Task: estimate the r²SCAN result for WLaSr3N5 [No. 14].
Answer: volume 18.2 Å³/atom

Task: estimate the r2SCAN+rVV10 result for Sb3S4 [P21/m].
Answer: volume 25.7 Å³/atom

Q: What does r2SCAN+rVV10 give for Au2CoTe5 [No. 2]?
A: The volume is 25.6 Å³/atom.

Task: estimate the r2SCAN+D4 result for Bi2As2Se3 [No. 166].
Answer: volume 26.9 Å³/atom

Task: estimate the r²SCAN result for V6InSn [Amm2].
Answer: volume 15.7 Å³/atom

Task: estimate the r2SCAN+U result for Mo3O8 [P2/c].
Answer: volume 18.1 Å³/atom

Q: What does r²SCAN give for Cs2O [P42/mnm]?
A: The volume is 35.3 Å³/atom.
In experiments on Cs2O (R-3m), the volume is 33.10 Å³/atom (diffraction).

Q: What does r2SCAN+U give for TcCrLaSrO6 [No. 4]?
A: The volume is 12.1 Å³/atom.

Q: What does r²SCAN give for Sc4O5 [No. 87]?
A: The volume is 11.6 Å³/atom.

Q: What does r2SCAN+rVV10 give for AlPO4 [P-43n]?
A: The volume is 19.0 Å³/atom.
In the lab, it shows a volume of 20.21 Å³/atom (20 K, diffraction).

Task: estimate the r²SCAN result for Cu2Eu3Se4 [No. 15].
Answer: volume 24.5 Å³/atom

Task: estimate the r²SCAN result for Zr5ScO9Se2F [No. 25].
Answer: volume 13.3 Å³/atom

Q: What does r²SCAN give for BiTlKF6 [No. 7]?
A: The volume is 16.8 Å³/atom.

Q: What does r²SCAN give for Y2SrSe4 [No. 13]?
A: The volume is 30.6 Å³/atom.

Task: estimate the r²SCAN result for Nb5Si2 [P4/mbm].
Answer: volume 16.7 Å³/atom

Task: estimate the r2SCAN+U+rVV10 result for MoCu2O4 [No. 148].
Answer: volume 13.7 Å³/atom